DFT results

Compound; Symmetry; Case; Theory; Remark; Result; experimental value
O6SSrZr; No. 149; -; r2SCAN; without LO-TO splitting; highest zone-center phonon 753 cm-1; -
GeSi6C7; R3m; on the lattice of SnSi6C7; HSE06; -; calculated band gap 2.58 eV; -
Heusler NbCo2Al; Fm-3m; -; BEEF-vdW; -; calculated band gap 0.00 eV; -
Ge4Si3; No. 166; -; PBEsol; -; volume 21.5 Å³/atom; -
MgCdPd3Si; R3m; -; r2SCAN+rVV10; -; density of states within about 0.2 eV of the Fermi level 0.195 states/eV per atom; -
In2GaBSb2P2; Pmm2; -; AM05; doubtful: it includes the strain energy of another functional's geometry; formation energy 0.10 eV/atom; -
Nb3S5Te; No. 8; -; rVV10; -; volume 21.5 Å³/atom; -
CrNb5; No. 65; 10 GPa; r2SCAN; -; density of states within about 0.2 eV of the Fermi level 1.151 states/eV per atom; -
CuIrSrZn; No. 160; -0.5% strain applied along the [1-100] axis; HSE06; -; calculated band gap 0.00 eV; -
Co4Fe3Ge; No. 123; 4 GPa; HSE06; -; "density of states within about 0.2 eV of the Fermi level 0.129 states/eV per atom; spin polarisation near the Fermi level 99.52 %; largest spin moment on one atom 3.323 μB"; -
NiPd2PtV8; No. 12; -; PBEsol; -; volume 13.2 Å³/atom; -
NbPt2; No. 71; -; HSE06; -; formation energy -0.86 eV/atom; -
Fe4HfSi3; No. 123; -; HSE06; -; volume 11.2 Å³/atom; -
Au3Pt2; No. 166; +2% biaxial strain parallel to (0001); HSEsol; -; calculated band gap 0.00 eV; -
B8CdTa3; No. 191; -; r2SCAN; doubtful: it relaxed to a cell whose proportions differ from the given one's by over 8%; formation energy -0.41 eV/atom; -
BeAgAuGeS4; I-4; -; r2SCAN; -; volume 19.6 Å³/atom; -
MgO2Zn; No. 59; -; optB88-vdW; -; calculated band gap 2.45 eV; Mg0.5Zn0.5O (alloy): band gap 4.5 eV (film)
Cd2HgMgO4; No. 65; -; HSE06; -; formation energy -1.18 eV/atom; -
AgCeGe; No. 186; -; r2SCAN; -; largest spin moment on one atom 0.992 μB; ordered moment 1.6 μB (for Ce, neutron powder diffraction)
Ga2Hf3InIr3Mg3; No. 44; -; PBEsol; doubtful; "mean electronic relative permittivity 19.39; long-wavelength refractive index (mean over directions) 4.404"; -
Cr3Mo2WB6; C2; -; HSE06; -; calculated band gap 0.00 eV; -
aluminum monosulfide (AlS); No. 194; 3 GPa; HSE06+D3; -; change in volume -8.450 %; -
HfTaZn; No. 69; -; PBEsol; -; "lowest optical phonon at the zone centre (negative if imaginary) 47.84 cm⁻¹; electron-phonon coupling constant λ 0.533; electrons' mean free path at 300 K 3.126 nm"; -
awaruite (FeNi3); -; -3% strain applied along the [110] axis; PBEsol+SOC; -; magnetic moment 1.17 μB/atom; unstrained FeNi3 (Cu3Au type, Pm-3m): saturation moment per atom 1.2 μB (ordered, approximate)
GeO8TiZr2; No. 44; -; HSE06+BSE; -; "binding energy of the lowest direct exciton 0.462 eV; refractive index at 589 nm with excitons 2.286"; -
Ca2FN2; No. 15; under biaxial strain of +2% in the (001) plane, other dimensions fixed; optB86b-vdW; -; density of states within about 0.2 eV of the Fermi level 0.297 states/eV per atom; -
AgCuSe4TiZn; No. 82; -; HSE06; -; "calculated smallest direct gap 2.143 eV; hole mass (harmonic mean over directions) 0.924 m_e"; -
wolframite-type ScNbO4; P2/c; -1% uniaxial strain along [001]; r2SCAN; -; "lattice constant a 4.844 Å; lattice constant b 5.696 Å; lattice constant c 5.042 Å; density 4.820 g/cm³; mean distance to the nearest neighbour 1.940 Å; shortest distance from O to its first shell of neighbours 1.881 Å"; -
Al2GaInP4; No. 111; +2.4% strain applied along the [001] axis; TM; -; volume 21.5 Å³/atom; -
BaO2S4Sr5; No. 8; -; PBEsol; -; volume 23.8 Å³/atom; -
S3Se3Sn2Ti; No. 156; -; r2SCAN+rVV10; -; electron effective mass 0.91 m_e; -
Mo2N4NbRu; No. 156; -; PBEsol; -; "density of states within about 0.2 eV of the Fermi level 0.525 states/eV per atom; shear modulus (Hill average) 149.4 GPa; Young's modulus (Hill average) 386.0 GPa; elastic constant C11 515.7 GPa; elastic constant C12 216.0 GPa; elastic constant C13 177.6 GPa"; -